r2SCAN+rVV10 gives La2NiOsSi6 (space group P4mm) a volume of 17.5 Å³ per atom.
r²SCAN predicts that orthorhombic Tb1 Tl1 (space group Cmcm) has a volume of 28.5 Å³ per atom. As measured, Tb1 Tl1 (Pm-3m) has a volume of 26.58 Å³/atom (diffraction).
r²SCAN gives tetragonal S2 Th1 Y1 (space group P4/mmm) a volume of 22.4 Å³ per atom.
r²SCAN gives triclinic C4 Cd1 N4 Se4 Sr1 (space group P-1) a volume of 22.4 Å³ per atom.
r2SCAN+rVV10 gives Mg2MnCrTe4 (space group C2) a volume of 31.7 Å³ per atom.
PBEsol predicts that hexagonal B2 Lu1 Ru3 (space group P6/mmm) has a volume of 12.7 Å³ per atom. In the lab, B2 Lu1 Ru3 (P6/mmm) shows a volume of 12.88 Å³/atom (diffraction).
r2SCAN+rVV10 predicts that trigonal Ba1 I6 La1 Na1 (space group P3) has a volume of 38.0 Å³ per atom.
r2SCAN+rVV10 gives tetragonal InTe (space group I4/mcm) a volume of 32.0 Å³ per atom. Experiment gives InTe (Fm-3m) a volume of 29.22 Å³/atom (diffraction).
r²SCAN predicts that orthorhombic H1 La2 Li1 O3 (space group Immm) has a volume of 12.4 Å³ per atom.
PBEsol predicts that orthorhombic Cd1 La1 (space group Pmma) has a volume of 27.6 Å³ per atom. Measurements on Cd1 La1 (Pm-3m) find a volume of 29.89 Å³/atom (diffraction).
r2SCAN+rVV10 gives orthorhombic H2 P1 Rb1 S4 (space group Fdd2) a volume of 23.6 Å³ per atom.
r2SCAN+rVV10 predicts that PdAl (space group P213) has a volume of 14.3 Å³ per atom.
r²SCAN gives thortveitite-type Cd2As2O7 (space group C2/m) a volume of 13.8 Å³ per atom. Experimentally, it has a volume of 13.55 Å³/atom (293 K, diffraction).
r²SCAN gives rhombohedral Ca2 O6 Pd1 Ti1 (space group R3) a volume of 12.3 Å³ per atom.
r²SCAN predicts that hexagonal C1 Nb3 Re3 Si2 (space group P-62m) has a volume of 13.8 Å³ per atom.
r²SCAN predicts that cubic Ge1 Ir4 Zn3 (space group Im-3m) has a volume of 13.6 Å³ per atom.